DFT results

| compound | symmetry | system | functional | volume [A^3/atom] | lab value |
|---|---|---|---|---|---|
| AuMgSb | No. 129 | - | r2SCAN+rVV10 | 22.2 | - |
| Ru₂LaSi₂ | No. 139 | - | GGA-PBE | 18.0 | - |
| Cd₂SbO₆P | No. 36 | - | HSE | 14.0 | - |
| half-Heusler PdZrGe | - | - | r²SCAN | 19.2 | - |
| InLa₆N₃ | No. 38 | - | GGA-PBE | 24.8 | - |
| ScCl (scandium monochloride) | No. 166 | - | r2SCAN+rVV10 | 22.9 | - |
| Ga₄V₂Er | No. 139 | - | r²SCAN | 15.9 | volume 16.22 Å³/atom (diffraction) |
| Nb₅Si₃ (pentaniobium trisilicide) | No. 140 | - | r²SCAN | 16.1 | volume 15.91 Å³/atom (diffraction) |
| BeZnS₂ | No. 33 | - | r²SCAN | 16.8 | - |
| Ni₄Ce₃Si₄ | No. 139 | - | r²SCAN | 17.1 | - |
| ramsdellite-type titanium dioxide | - | - | r²SCAN | 11.3 | volume 11.43 Å³/atom (diffraction) |
| Rh₃Te | No. 139 | no spin | r²SCAN | 19.2 | - |
| Pb₂TlCl₄F₃ | No. 12 | - | r2SCAN+rVV10 | 24.8 | - |
| RuLa₃ | No. 62 | - | r²SCAN | 31.2 | - |
| CrFeB2 | Amm2 | - | r²SCAN | 8.2 | - |
| Ni₂ZrCsP₂ | No. 164 | - | r²SCAN | 19.6 | - |